Q: What does DFT (PBEsol) give for ScIn₂GaO₆ (space group R-3, rhombohedral) (R-3 order with 100% unlike pairs) (remark: doubtful: it includes the strain energy of another functional's geometry)?
A: The energy relative to the R3 order is 3.197 meV/atom.

Task: estimate the DFT (PBEsol) result for SiSn (space group Pmma, orthorhombic) (-1.2% biaxial strain in the (100) plane).
Answer: lowest optical phonon at the zone centre (negative if imaginary) -36.99 cm⁻¹

Q: What does PET-MAD-S 1.6 (machine-learned potential) give for Na₄SnO₄ (space group P-1, triclinic) (-1.5% uniaxial strain along [001])?
A: The energy relative to the unstrained cell is 0.547 meV/atom and the uniaxial stress, positive in tension is -0.771 GPa.

Measurements on unstrained Sc3CoC4 (Immm) find a band gap of 0 eV (a metal, no gap).
Q: What does SCAN give for Sc₃CoC₄ (space group Immm, orthorhombic) (-2% uniaxial strain along [100])?
A: The calculated band gap is 0.00 eV.

Q: What does MACE-MPA-0+D3(BJ) (machine-learned potential) give for Cd₄HgSe₅ (space group Cm, monoclinic)?
A: The bulk modulus is 44 GPa.

Q: What does PET-OMat-S (machine-learned potential) give for ScHfMn₄ (space group F-43m, cubic) (remark: without LO-TO splitting)?
A: The highest zone-center phonon frequency is 311 cm-1.

Task: estimate the rSCAN result for PbLa2SnO6 (space group R3) (remark: doubtful: it includes the strain energy of another functional's geometry).
Answer: formation energy -2.64 eV/atom

Q: What does LAK give for AgNiCuAl (space group P4mm, tetragonal) (remark: doubtful)?
A: The mean Fermi velocity is 6.647 10⁵ m/s.

Task: estimate the LDA (VWN) result for CaPd₂Cd (space group Fm-3m, cubic).
Answer: density of states within about 0.2 eV of the Fermi level 0.442 states/eV per atom and mean Fermi velocity 6.904 10⁵ m/s

Q: What does DFT (PBEsol) give for HfZrN₂ (space group P-3m1, trigonal) (P-3m1 order with 12% unlike pairs)?
A: The density of states within about 0.4 eV of the Fermi level is 0.266 states/eV per atom.

Task: estimate the DFT-LDA result for ZnZr₂ (space group I4/mmm, tetragonal).
Answer: lowest optical phonon at the zone centre (negative if imaginary) 113.1 cm⁻¹

Q: What does SevenNet-l3i5 (machine-learned potential) give for PbSiC₂ (space group R3m, rhombohedral)?
A: The shear modulus (Hill average) is 72.61 GPa, the Young's modulus (Hill average) is 180.0 GPa, the elastic constant C11 is 208.7 GPa, the elastic constant C12 is 40.72 GPa, the elastic constant C13 is 64.92 GPa and the elastic constant C33 is 299.5 GPa.

Task: estimate the DFT (PBE) result for RuAl5Cu (space group P-6m2).
Answer: formation energy -0.14 eV/atom

In experiments on unstrained FeS2 (Pnnm), the highest zone-centre phonon is 455 cm⁻¹ (Raman scattering).
Q: What does DFT (PBE) give for marcasite FeS₂ (space group Pnnm, orthorhombic) (+1.6% uniaxial strain along [001], other dimensions held) (remark: without LO-TO splitting)?
A: The highest zone-center phonon frequency is 456 cm-1.

Task: estimate the HSE06 hybrid DFT result for SnPb₂Se₂Te (space group P3m1, trigonal).
Answer: calculated band gap 0.44 eV

Task: estimate the PBE0+D3(BJ)-ATM result for Al₄P₃Sb (space group Cm, monoclinic) (on the lattice of Ga4P3Sb).
Answer: calculated smallest direct gap 1.977 eV

Q: What does DFT (PBE) give for ScAlO3 (space group R3m)?
A: The calculated band gap is 2.79 eV.

Q: What does DFT (PBE) give for GaAl₃B₂P₆ (space group Cm, monoclinic) (-1.5% biaxial strain in the (100) plane)?
A: The lattice constant a is 13.81 Å, the lattice constant b is 3.559 Å, the lattice constant c is 8.633 Å, the density is 2.895 g/cm³, the mean distance to the nearest neighbour is 2.140 Å and the shortest distance from P to its first shell of neighbours is 1.986 Å.

Q: What does PBE+D3(BJ) give for HfSeTe (space group P-6m2)?
A: The volume is 26.4 Å³/atom.

In experiments on GaAs0.25Sb0.75 (alloy, F-43m), the band gap is 0.68 eV (polycrystal, 300 K, optical).
Q: What does DFT-LDA give for Ga₄AsSb₃ (space group Cm, monoclinic)?
A: The calculated band gap is 0.00 eV.

Q: What does HSE06 hybrid DFT give for Sn₅SeTe₄ (space group I4/mmm, tetragonal) (on the lattice of Pb5SeTe4) (remark: doubtful: the k-points may have missed a band edge, or a crossing of bands)?
A: The calculated band gap is 0.23 eV.

Q: What does DFT-LDA give for ZrTi₃O₈ (space group Cmmm, orthorhombic)?
A: The longest distance from O to its first shell of neighbours is 2.060 Å.

Task: estimate the DFT (PBEsol) result for Y₂Ga₃Al₂N₇ (space group R3m, rhombohedral).
Answer: volume 10.5 Å³/atom

Q: What does DFT-LDA give for MoReP₂Cl₂ (space group P-6m2, hexagonal) (at 1 GPa)?
A: The density of states within about 0.2 eV of the Fermi level is 0.848 states/eV per atom.